Calculations on CaV2(AsO4)2F2 (C2) with r2SCAN+U yield a total magnetic moment per atom of 0.00 Bohr magnetons per atom.
With DFT-r2SCAN, we obtain for Ti2S (Pnnm) a bulk modulus B0 of 157 GPa.
With DFT-r2SCAN, we obtain for CsAu2In2 (I4/mmm) an electrical resistivity due to phonon scattering at 300 K in the direction of highest conductivity, calculated with r²SCAN of 34.60 μΩ·cm, a maximum-to-minimum directional resistivity ratio from the r²SCAN functional of 1.98, a r2SCAN electron-phonon resistivity at 77 K in the Ziman approximation of 9.62 μΩ·cm, a temperature coefficient of resistivity (TCR) due to electron-phonon scattering at 300 K, calculated with r2SCAN of 0.338 % per K, a Drude momentum relaxation time at T = 300 K calculated with r²SCAN of 5.7 fs and a r2SCAN plasma frequency of 4.54 eV.
Calculations on ZrTi3Ge2 (I4mm) with DFT-r2SCAN yield a shear modulus G of 71 GPa and a Young's modulus of 180 GPa.
With r2SCAN+rVV10, we obtain for Zr6MnBi2 (P-62m) a mean imaginary relative permittivity ε″ due to interband transitions in the 800–2500 nm range of 36.6, a ⟨σ_abs⟩/V over the 700–1350 nm band for a small sphere in H₂O of 4.6 μm² per μm³ and a ⟨σ_abs⟩/V over the 400–700 nm band for a small sphere in H₂O of 14.1 μm² per μm³.
Calculations on a (20-21) slab of Hf3InC2 MAX phase with DFT-r2SCAN yield a γ_surf of 2.15 J/m^2.
Calculations on Li4CuGa3 (R3m) (spin-orbit: if heavy) with DFT-r2SCAN yield a logarithmic average phonon frequency ω_log in r2SCAN, including any spin-orbit correction of 18.5 meV, a London magnetic penetration depth of the defect-free crystal (r2SCAN plus any SOC correction) of 35 nm, a r2SCAN superconducting coherence length in the clean limit, including any spin-orbit correction of 6126 nm and an electron–phonon coupling constant times mean square phonon energy (r2SCAN, including any spin–orbit correction) of 234 meV².
With DFT-HSE06, we obtain for Sc2GeI2 (R-3m) a computed electronic band gap of 0.42 eV.
With an optimally tuned hybrid (PBE-based, with a spin-orbit correction), we obtain for GeSiO4 (I-4) an offset of the lowest direct gap above the band gap, calculated with the optimally tuned hybrid of 0.09 eV.
With DFT-r2SCAN, we obtain for a (111) slab of Ti3InB (Pm-3m) a γ_surf of 2.36 J/m^2.
Calculations on BiMg2VO6 (Pnma) with a fit to the RPA's screening (on r2SCAN's bands) yield an inverse screening length of 1.32 Å⁻¹.
Calculations on AlNbO4 (P2/c) (temperature: 300) with DFT-r2SCAN yield a lattice thermal conductivity along [001] at 300 K obtained by solving the BTE with r2SCAN force constants of 12.37 W/m·K. When AlNbO4 (C2/m) is measured, the thermal conductivity is 2 W/(m K) (polycrystal, 90.6% dense, 298 K, laser flash with DSC heat capacity).
Calculations on Y3GaO6 (Cmc21) (temperature: 300) with DFT-HSE06 yield a κL along c at 300 K (HSE06, phonon BTE) of 6.17 W/m·K.
With r2SCAN+DMFT at 600 K with a fixed double counting, paramagnetic, from the conductivity under 0.5 eV, we obtain for Mo2MnB2 (P4/mbm) an effective plasma frequency ωp from the DMFT optical spectral weight below 0.5 eV of 4.54 eV.
Calculations on pyrite-type CdSe2 (Pa-3) (temperature: 600, bands: hse06, carriers: holes, doping: 19) with strained cells' stresses (r2SCAN+rVV10) yield a longitudinal elastic modulus (AMSET input) of 91 GPa.
With r2SCAN+U, we obtain for Sr3TiRuO7 (I4mm) a shear modulus G of 89 GPa and a Young's modulus of 225 GPa.
With the Boltzmann equation for a metal (on r2SCAN's electron-phonon coupling, with PBEsol's spin-orbit correction), we obtain for Ti5Sn2C3 (R-3m) an electron λ_mfp (300 K, r2SCAN, any SOC correction applied) of 11.4 nm, a phonon-limited electrical resistivity at 300 K of 15.21 μΩ·cm, a ρ(300 K) for 8 nm × 8 nm wire (r2SCAN, SOC-corrected where applicable) of 23.3 μΩ·cm, a Drude momentum relaxation time of electrons at 300 K in r2SCAN, with any spin-orbit coupling correction included of 19.7 fs, a maximum-to-minimum directional resistivity ratio from r2SCAN with any spin-orbit coupling correction of 3.81 and a phonon-limited resistivity at 300 K along the most conductive direction (r2SCAN, with any spin-orbit correction) of 11.47 μΩ·cm.
With r2SCAN+rVV10, we obtain for CaNi2Ge2 (I4/mmm) a shear modulus G of 47 GPa and a Young's modulus of 122 GPa.
Calculations on chalcopyrite ZnSnP2 (I-42d) with Boltzmann equation in r2SCAN+rVV10 yield a wave-like tunneling fraction of the lattice thermal conductivity at 300 K from the Boltzmann transport equation with r2SCAN of 0.42 %, a κph anisotropy ratio (max/min, 300 K, r2SCAN-BTE) of 1.03, a lattice thermal conductivity along the least conductive direction at 300 K (BTE, r2SCAN) of 40.19 W/m·K, a r2SCAN BTE mode-averaged phonon linewidth normalized by frequency at 300 K of 0.34 % and an isotropic average of the lattice thermal conductivity tensor at 300 K (Boltzmann transport, r2SCAN meta-GGA) of 40.60 W/m·K. Experimentally, it has a thermal conductivity of 4.2 W/(m K) (polycrystal, 300 K, flash thermal diffusivity).
With DFT-r2SCAN, we obtain for a (101) slab of InS (Pnnm) a γ_surf of 0.38 J/m^2.
Calculations on Ba2GaSn3 (P3m1) with DFT-r2SCAN yield a D_calc of 5.70 g/cm³, an E_compound − E_competing phases of 14 meV atom⁻¹, an E_coh of 3.45 eV per atom and a total DOS at the Fermi energy of 0.32 per eV per atom.
With r2SCAN, static, by perturbation theory, we obtain for RbNa2ScCl6 (C2) a maximum co-polarised NLO coefficient d in the static limit of 0.13 pm/V and a powder-averaged static SHG coefficient of 0.08 pm/V.
With DFT-r2SCAN, we obtain for ScFeSi (Pnma) a largest atom-resolved magnetic moment of 2.43 μ_B, a net magnetization of 0.00 T, a modulus of the electron spin polarization P(EF) of 0.00 % and a lowest energy among non-FM spin configurations, referenced to FM of -38 meV per magnetic atom.
Calculations on ScTi2Al5 (I4/mmm) with anisotropic Eliashberg theory in PBEsol yield a Tc (aniso. Eliashberg) of 0.0 K.